C8H6O6Pb (P-1): calculated and measured properties

Volume. Experiment gives 10.35 Å³/atom (293 K, diffraction). Calculations give 9.72 Å³/atom with r²SCAN+rVV10.